Simulation summary

r2SCAN predicts that AgCrSe$_{2}$ [P6$_{3}$mc, hexagonal] (remark: the magnetic order is undecided) has a largest atomic magnetic moment of 2.93 μ_B, a J$_{s}$ of 0.41 T and a lowest energy among non-FM spin configurations, referenced to FM of 0.0 meV per magnetic atom. As measured, AgCrSe2 (R3m) has an ordered moment of 2.7 μB (for Cr, neutron diffraction). As measured, AgCrSe2 (hexagonal delafossite-type, polar R3m) has a saturation moment per atom of 0.7 μB (single crystal, in a saturating field, pulsed-field magnetization).

r2SCAN+U gives LiMn$_{5}$O$_{6}$ [C222, orthorhombic] an E$_{form}$ of -1.95 eV per atom.

r2SCAN predicts that AgAsP$_{2}$S$_{6}$ [Pc, monoclinic] has a magnetic moment of 0.00 μB/atom.

PBE gives UB [Cmcm, orthorhombic] an E$_{form}$ of -0.23 eV per atom.